Simulation summary

| crystal | space group | case | theory | remark | result | measured |
|---|---|---|---|---|---|---|
| rhombohedral As2Sb2S3Te3 | R-3m | - | r2SCAN+D3(BJ) | - | frequency of the lowest Γ-point optical mode (negative values denote imaginary frequencies) -146.2 cm^-1 | - |
| orthorhombic ScAlN2 | Cmmm | - | optPBE-vdW | - | highest zone-center phonon frequency of the computed cell 763.9 cm^-1 | - |
| Nb3Pd2 | I4/mmm | - | PET-OMat-S (machine-learned potential) | - | cell volume per atom 16.9 Å³ per atom | - |
| rhombohedral CsCd2BO3BrCl | R3 | - | MACE-MPA-0 (machine-learned potential) | - | C44 0.63 GPa; Poisson's ratio (Voigt–Reuss–Hill average) 0.402; aggregate compressional wave velocity V_P 2.697 km/s; polycrystalline transverse sound velocity 1.090 km/s; θ_D from elastic constants 119.7 K | - |
| orthorhombic KNbO3 | Amm2 | +0.8% equibiaxial strain in (010) | PBEsol | without LO-TO splitting | ω_max(Γ) 579 cm^-1 | unstrained KNbO3 (orthorhombic perovskite, Amm2): highest zone-centre phonon = 602 cm⁻¹ (ceramic, 300 K, Raman scattering) |
| trigonal Hf4S5Te3 | P3m1 | - | LDA | - | calculated bandgap 0.00 eV | - |
| orthorhombic SnGeSi2O8 | Cmmm | - | r²SCAN | - | harmonic average of the effective mass of holes over crystal directions 1.349 mₑ; Hill-averaged shear modulus G_H 159.3 GPa; Young's modulus (Voigt–Reuss–Hill average) 399.4 GPa; Poisson's ratio (Voigt–Reuss–Hill average) 0.253; aggregate compressional wave velocity V_P 9.245 km/s | - |
| orthorhombic Ba2Au4ZnGaIn2 | C222 | +2% equibiaxial strain in (001) | r²SCAN | - | strain energy E_s 2.362 meV atom⁻¹; direction-averaged in-plane stress σ_ip (positive for tension) 0.784 GPa | - |
| cubic PdLiIn2 | Fm-3m | - | r²SCAN | - | cell volume per atom 17.6 Å³ per atom | - |
| tetragonal AgGa2PTe2 | I-4m2 | - | SevenNet-0 (machine-learned potential) | - | cell volume per atom 27.4 Å³ per atom | - |
| monoclinic Si | P2_1/m | - | PBEsol | doubtful: two programs disagree under PBEsol | lattice thermal conductivity (κ_xx + κ_yy + κ_zz)/3 at 300 K 43.25 W/mK; isotopically pure lattice thermal conductivity κ_pure at 300 K, averaged over x, y and z 44.46 W/mK | Si (diamond, Fd-3m): thermal conductivity = 149 W/(m K) (298 K) |
| triclinic Na2InAsIBr5 | P1 | - | r²SCAN | without LO-TO splitting | ω_max(Γ) 176 cm^-1 | - |
| tetragonal Cd2GeSe4 | I-42m | - | HSE06 | - | calculated minimum direct energy gap 2.382 eV | - |
| monoclinic Mg2Ta2O7 | C2/m | - | mTASK | - | electron effective mass m* 2.15 mₑ | - |
| rhombohedral VMo2CrO6 | R3 | pressure: 6 GPa | r²SCAN | without LO-TO splitting | ω_max(Γ) 704 cm^-1 | - |
| orthorhombic Zr2CoIr3In2 | C222 | +1% equibiaxial strain in (010) | r²SCAN | without LO-TO splitting | ω_max(Γ) 246 cm^-1 | - |